DFT results

compound & space group & expt. & method & ΔHf [eV/atom] \\
\hline
Ag2CdS4Si & I-42m & - & DFT (r2SCAN) & -0.56 \\
CaCuIn2 & Cmcm & - & DFT (r2SCAN) & -0.41 \\
NNbTa & P4/nmm & - & DFT (r2SCAN) & -0.82 \\
potassium perbromate (KBrO4) & I4_1/a & KBrO4 (Pnma): formation enthalpy = -0.4973 eV/atom (298 K) & hybrid DFT (HSE06) & -0.32 \\
O3SrZn2 & Cmc2_1 & - & HSEsol & -2.01 \\
Nd3Rh3Si & C2/m & - & DFT (r2SCAN) & -0.84 \\
O12Sb4Sn & Pbcn & - & DFT (r2SCAN) & -1.30 \\
ordered BeSe0.5S0.5 & P-4m2 & - & DFT (r2SCAN) & -1.06 \\
CsYHgSe3 & Cmcm & - & r²SCAN+rVV10 & -1.46 \\
Mo9NiSi6 & Cm & - & r²SCAN+rVV10 & -0.36 \\
O7Se2VZn & P2_1/c & - & r²SCAN+U & -1.50 \\
CdGeIn2P4 & I-42m & - & r²SCAN+rVV10 & -0.25 \\
CdMgSTe & R3m & - & r²SCAN+rVV10 & -0.95 \\
BeClH & Cmc2_1 & - & rev-vdW-DF2 & -0.85 \\
HoPt3 & Pm-3m & - & DFT (r2SCAN) & -1.14 \\
ordered Hf0.8Ti0.2C & I4/m & - & DFT (r2SCAN) & -1.04 \\
ordered In0.25Al0.75As & P-43m & - & DFT (r2SCAN) & -0.56 \\
Na2HgGeTe4 & I-4 & - & HSEsol & -0.48 \\
U2IrC2 & I4/mmm & - & DFT (r2SCAN) & -0.46 \\
Au4In3Sn & Pmm2 & - & r²SCAN+rVV10 & -0.23 \\
AlNTi3 & Cmcm & - & DFT (r2SCAN) & -1.09 \\
Cu10LaY & Pmmm & - & DFT (r2SCAN) & -0.17 \\
Hf2Pt3 & I4/mmm & - & r²SCAN+rVV10 & -1.18 \\
hexagonal molybdenum disilicide & - & MoSi2 (I4/mmm): formation enthalpy = -137 kJ/mol (give or take 0.016, at 298 K, by combustion calorimetry) & DFT (r2SCAN) & -0.44 \\
chromium arsenate (CrAsO4) & Pnma & CrAsO4 (phase not stated): formation enthalpy = -1062.1 kJ/mol (298.15 K) & r²SCAN+U & -1.82 \\
monoclinic aluminum niobate & C2/m & - & r²SCANh & -3.11 \\
PdSe2Tl2 & Pbam & - & r²SCAN+rVV10 & -0.43 \\
MgSeTeZn & R3m & - & HSE06+D3 & -0.94 \\
α-platinum dioxide & P6_3mc & PtO2 (phase not stated): formation enthalpy = -134 kJ/mol (298 K) & HSE06+D3 & -0.36 \\
AlLa3Te6 & Cmc2_1 & - & r²SCAN+rVV10 & -1.51 \\
SeTaTi & P4/nmm & - & DFT-PBEsol & -0.79 \\
CuDy3O & Cmcm & - & DFT (r2SCAN) & -1.39 \\